Simulation summary

Crystal & Symmetry & Method & Volume [Å³ per atom] & measured \\
\hline
NiFe & No. 221 & PBEsol & 11.0 & NiFe (P4/mmm): volume 11.49 Å³/atom (diffraction) \\